Ba$_{2}$Bi$_{2}$O$_{2}$Te$_{3}$ (space group #12) / DFT-r2SCAN / mean Bi NN distance 2.106 Å
YHBrI (space group #186), +2% uniaxial strain along [0001], other dimensions held / r2SCAN+D3(BJ) / computed band gap E$_{g}$ 3.53 eV
WMoC2 (space group Pmm2) / DFT-r2SCAN / cell volume per atom 10.4 A^3/atom
BaSe$_{3}$ (barium triselenide) (space group #12) / DFT-r2SCAN (remark: doubtful) / relative energy vs. the P$\bar{4}$21m polymorph 93.64 meV/atom
FeNbF$_{6}$ (space group #225), +0.5% biaxial strain in the (001) plane / DFT-r2SCAN / cell volume per atom 16.1 A^3/atom [observed: unstrained FeNbF6 (R-3): volume 14.92 Å³/atom (diffraction)]
Cd$_{2}$Si$_{2}$P$_{3}$Sb (space group #5) / DFT-HSE06 / effective mass of electrons 0.24 m_e
C2BrNO (space group P-1), at 4.5 GPa / rVV10 / cell volume per atom 14.6 A^3/atom
Fr$_{3}$CsBr$_{4}$F$_{4}$ (space group #38) / DFT-PBEsol / bulk modulus K 19 GPa
SrCaMgPAs (space group Cmc21) / DFT (LDA) / formation energy from the elements -1.19 eV atom⁻¹
K5InO4 (space group P2/m) / DFT-PBEsol / computed band gap E$_{g}$ 0.00 eV
InAl$_{2}$NP$_{2}$ (space group #44) / DFT (LDA) / effective mass of electrons 0.16 m_e
Ga$_{3}$In$_{2}$N$_{4}$Sb (space group #8) / DFT-r2SCAN / cell volume per atom 15.6 A^3/atom
Co4N (space group Pm-3m) / vdW-DF-cx (remark: without LO-TO splitting) / top zone-centre optical mode 656 cm-1
YNbO$_{4}$ (yttrium orthoniobate) (space group #141) / DFT-PBEsol / static relative permittivity 13.0
InGa4AsSb4 (space group R3m) / DFT-PBEsol / elastic tensor component C$_{33}$ 104.8 GPa / elastic tensor component C$_{44}$ 25.75 GPa / Hill-averaged Poisson ratio 0.268 / estimated Vickers hardness (empirical correlation) 4.255 GPa / longitudinal sound speed in the polycrystalline material 3.998 km/s / polycrystalline transverse sound velocity 2.251 km/s
KAgHfF6 (space group P312) / DFT-PBEsol / effective mass of electrons 0.70 m_e